DFT results

- Cr2MnZnF8 (space group C2/m): r2SCAN+rVV10 (remark: not the ground state) largest on-site spin moment 4.386 Bohr magnetons
- MgHg2MnTe4 (space group P-4m2): BEEF-vdW largest on-site spin moment 4.292 Bohr magnetons
- ordered Mg0.2Cd0.8S (space group Cm), P replacing S (P_{S}) (site 2 of 5), substituted fraction x = 1/15: WC largest on-site spin moment 0.530 Bohr magnetons
- MgCu2O4 (space group Imma), N substituting for O (next to 2 Cu and 2 Mg), 6.25% N: HISS largest on-site spin moment 1.159 Bohr magnetons
- AgCuF6 (space group R-3), (11-20) surface, 5.2 Å film: r2SCAN largest on-site spin moment 0.000 Bohr magnetons
- Ba3NiO4 (space group R-3c): N12 largest on-site spin moment 1.188 Bohr magnetons
- Ta2VO6 (space group P-31m): r2SCAN largest on-site spin moment 2.574 Bohr magnetons
- Fr2MgH4 (space group I4/mmm), neutral H interstitial, 35-atom cell: r2SCAN+D3(BJ)-ATM (remark: doubtful: differences from other cells or methods may come from unequal k-meshes, smearings or other settings) largest on-site spin moment 0.741 Bohr magnetons
- GdTaO4 (space group P2/c): PBEsol largest on-site spin moment 6.784 Bohr magnetons
- TiMnO4 (space group P2/c), (001) surface, 7.3 Å film: HSE06 (remark: not the ground state) largest on-site spin moment 2.699 Bohr magnetons
- FrY2F7 (space group Cmmm), S replacing F (S_{F}) (site 2 of 3), substituted fraction x = 1/21: HSE06 (remark: doubtful) largest on-site spin moment 0.751 Bohr magnetons
- TlCrBF6 (space group P1): LDA+U largest on-site spin moment 3.753 Bohr magnetons
- MnTiF6(001) slab (space group Fm-3m), 15.8 Å thick film: r2SCAN+rVV10 largest on-site spin moment 4.375 Bohr magnetons
- K6Fe2O5 (space group Cm): PBEsol largest on-site spin moment 2.978 Bohr magnetons
- NiO (space group I4/mmm): LDA+U+SOC largest on-site spin moment 1.783 Bohr magnetons, magnitude of the largest atomic orbital magnetic moment 0.274 Bohr magnetons; vs experiment: NiO (rhombohedrally distorted rocksalt, antiferromagnetic, Fm-3m): ordered moment 1.9 μB (for Ni, 7.7 K, neutron powder diffraction)
- V4MnIr5 (space group P4/mmm): GAM (remark: doubtful) largest on-site spin moment 3.841 Bohr magnetons